DFT results

## Bi$_{4}$P$_{4}$Se$_{8}$TeS$_{3}$ (Pm)
rev-vdW-DF2 results
mean distance from the P site to its first shell of neighbours: 2.721 Å

## SrScS$_{2}$ (Imma), P$\bar{1}$ ordering
hybrid DFT (HSE06) results
calculated band gap: 0.0 eV

## ScSb$_{3}$Se$_{4}$Te$_{2}$ (Cm)
DFT (LDA) results
electron effective mass: 0.29 m_e

## orthorhombic barium titanate, +5.4% [001]/[010] shear strain
rigid-ion Morse (force field) results
remark: doubtful
energy relative to the unstrained cell: 5.720 meV/atom
shear stress: 2.667 GPa

## Cs2RbRhO6 (Fm-3m), +2% biaxial strain in the (001) plane
DFT (LDA) results
remark: doubtful: the average over energy may be far from the value at the Fermi level itself, and can even change the other way
density of states within about 0.2 eV of the Fermi level: 1.636 states/eV per atom

## C$_{8}$H$_{18}$N$_{2}$O$_{4}$ (C2/m), at a pressure of 2 GPa
r2SCAN+D3(BJ) results
volume: 7 Å³/atom
measured: C8H18N2O4 (C2/m) at ambient pressure: volume 8.38 Å³/atom (298 K, diffraction)

## C18H12N2O2 (C2), at 2 GPa
DFT (LDA) results
calculated band gap: 2.6 eV

## NaCuMnSe$_{2}$ (Cm)
N12 results
largest spin moment on one atom: 3.927 μB

## Ga$_{8}$Te$_{5}$Se$_{3}$ (Pm), Pm-type order, 36% pairs of dissimilar atoms
rev-vdW-DF2 results
calculated smallest direct gap: 0.283 eV

## Mg$_{3}$Y$_{2}$Co$_{2}$ (Cmmm)
hybrid DFT (HSE06) results
calculated band gap: 0.0 eV

## SbAs (Imm2)
HSE12s results
remark: doubtful
density of states within about 0.4 eV of the Fermi level: 0.085 states/eV per atom

## Mn3CoNi4 (P4/mmm), +1.5% biaxial strain in the (001) plane
DFT-PBEsol results
density of states within about 0.2 eV of the Fermi level: 1.359 states/eV per atom
spin polarisation near the Fermi level: 12.60 %
largest spin moment on one atom: 1.865 μB
mean in-plane stress, positive in tension: 3.592 GPa